Computed values

We ran revPBE on ordered Ba0.5Sr0.5TiO3 (space group Fm-3m) and found that its calculated band gap is 1.8 eV. In experiments on Ba0.5Sr0.5TiO3 (alloy, Pm-3m), the optical gap is 3.2 eV (film, spin-coated at 8000 rpm on Si, annealed at 850 C, Tauc plot from reflectance).

When ordered CdS0.5Se0.5 (space group P3m1) is calculated with LDA (remark: doubtful: it includes the strain energy of another functional's geometry), the formation energy from the elements is -0.6 eV/atom.

When Cs2PbSnCl6 (space group P4/mmm) is calculated with PET-OMat-S (machine-learned potential), the formation energy from the elements is -1.7 eV/atom.

When a (100) film of ZrTiO4 (about 10 Å thick) is calculated with PBEsol, the electron affinity χ is 4.0 eV.

We ran PBE on the (010) surface of Nb2O5 (space group Pmmn) (6.5 Å film) and found that its electron affinity χ is 3.9 eV. Experiment gives Nb2O5 (phase not stated) an electron affinity of 4.33 eV.

When a sheet of InTe is calculated with PBEsol, the electron affinity χ is 3.8 eV.

When the wurtzite CuCl (11-20) surface (3.7 Å thin film) is calculated with PBE+D3(BJ), the electron affinity χ is 3.1 eV.

We ran PBEsol on the VIr3 (100) surface (space group I4/mmm) (5.7 Å thin film) and found that its E_surf is 3.5 J/m2.

We ran HSE06 on the KHgSb (11-20) surface (space group P63/mmc) (9.6 Å thin film) and found that its ionization energy is 4.3 eV.

When a neutral Al vacancy defect (Vac(Al)) (site 2 of 3) in ScAl3O6 (space group R3) (supercell size: 40 atoms) is calculated with r2SCAN+D3(BJ)-ATM, the calculated largest Eg near the Fermi energy is 5.145 eV and the calculated E_gap (HOMO-LUMO) is 0.115 eV.

We ran PBEsol on a neutral Nb vacancy defect (Vac(Nb)) in NbWAl6 (space group P4/mmm) (supercell size: 32 atoms) (remark: doubtful: the average over energy may be far from the value at the Fermi level itself, and can even change the other way) and found that its near-Fermi-level density of states (DOS, window half-width ≈ 0.4 eV) is 0.393 states/eV per atom.

We ran PBEsol on a neutral He interstitial in δ-MoN (space group P63mc) (32-atom cell) and found that its near-Fermi-level density of states (DOS, window half-width ≈ 0.4 eV) is 0.359 states/eV per atom.

We ran HSE06@PBE on Cd2ZnSeTe2 (space group P3m1) and found that its calculated largest Eg near the Fermi energy is 1.151 eV and its calculated E_gap (HOMO-LUMO) is 1.151 eV.

When a neutral Hf vacancy in Cu2HfP2 (space group P-3m1) (30-atom cell) is calculated with WC, the near-Fermi-level density of states (DOS, window half-width ≈ 0.4 eV) is 0.322 states/eV per atom.

We ran PBE on the ScCoTe (110) surface (space group F-43m) (6.4 Å thin film) and found that its E_surf is 1.1 J/m2.

We ran MACE-MPA-0 (machine-learned potential) on L10 PdNi (space group P4/mmm) and found that its C44 is 113.2 GPa, its ν (Hill average) is 0.316, its aggregate compressional wave velocity VP is 5.138 km/s, its speed of sound (shear waves, polycrystal) is 2.667 km/s and its θD from the mean sound velocity is 375.6 K.

When neutral antisite Mo on the Te sublattice (Mo(Te)) in MoSeTe (space group P63mc) (supercell size: 24 atoms) is calculated with rev-vdW-DF2, the mean radial shift ⟨Δr⟩ of the defect's first neighbours (negative if inward) is -0.113 angstrom and the greatest distance moved by any host atom is 0.129 angstrom.

When a neutral O vacancy (4-fold site) in LiAgTa2O6 (space group R3) (40-atom cell, from the pure elements) is calculated with MACE-MPA-0+D3(BJ) (machine-learned potential), the energy of formation is 5.1 eV.

When Fe replacing Mo (Fe(Mo)) in a sheet of MoS2 (1 out of 12) is calculated with PBEsol (remark: doubtful), the M_tot per cell is 2 μB.

We ran LDA on Ni2Cu3 (space group R-3m) and found that its near-Fermi-level density of states (DOS, window half-width ≈ 0.4 eV) is 0.855 states/eV per atom.

We ran rSCAN on Sb replacing Si (Sb(Si)) (site 1 of 2) in MoSi2C3 (space group P3m1) (x_Sb = 25%) and found that its near-Fermi-level density of states (DOS, window half-width ≈ 0.4 eV) is 0.393 states/eV per atom.

When Sc3InGa2N6 (space group C2/m) is calculated with r2SCAN (remark: doubtful: it includes the strain energy of another functional's geometry), the ΔE_mix vs. R-3m ScInN2 and R-3m ScGaN2 is 24.01 meV per atom.

When a neutral Al vacancy defect (Vac(Al)) in AlBN2 (space group P-4m2) (32-atom cell, chemical potentials of the pure elements) is calculated with MACE-MPA-0 (machine-learned potential), the energy of formation is 4.7 eV.

When the (0001) surface of Lu (space group P63/mmc) (21.9 Å film) is calculated with PBEsol, the work function φ is 3.4 eV. In the lab, Lu (P63/mmc) shows a work function of 3.33 eV (polycrystal).

When the Ga2NAs (11-20) surface (space group P3m1) (5.4 Å thin film) is calculated with PBEsol, the electron affinity χ is 4.4 eV.

We ran LAK on RuPtAl2 (space group Fm-3m) and found that its near-Fermi-level density of states (DOS, window half-width ≈ 0.4 eV) is 0.299 states/eV per atom.

We ran PBE on the Nb3Ga2 (100) surface (space group P4/mbm) (3.5 Å thin film) and found that its work function φ is 4.2 eV.

We ran PBE on the (11-20) surface of MgSnN2 (space group R3m) (5.1 Å film) (remark: doubtful: the gap is so narrow that the bands may be crossed or inverted) and found that its calculated band gap is 0.1 eV. Measurements on bulk MgSnN2 (alloy, Fm-3m) find a band gap of 2.3 eV.

When the MgHgZnTe3 (11-20) surface (space group P3m1) (4.5 Å thin film) is calculated with PBE, the ionization energy is 5.4 eV.

When Al2CO (space group R3m) is calculated with SevenNet-l3i5 (machine-learned potential), the bulk modulus is 148 GPa.

When neutral antisite S on the Sn sublattice (S(Sn)) (site 3 of 4) in ordered SnS0.25Se1.75 (space group Pm) (supercell size: 24 atoms) is calculated with r2SCAN+D3(BJ), the calculated largest Eg near the Fermi energy is 0.950 eV and the calculated E_gap (HOMO-LUMO) is 0.950 eV.

When ordered Na0.5Li0.5NbO3 (space group R3) is calculated with PBE (remark: doubtful: it includes the strain energy of another functional's geometry), the ΔE_mix vs. R3c LiNbO3 and R3c NaNbO3 is 16.27 meV per atom.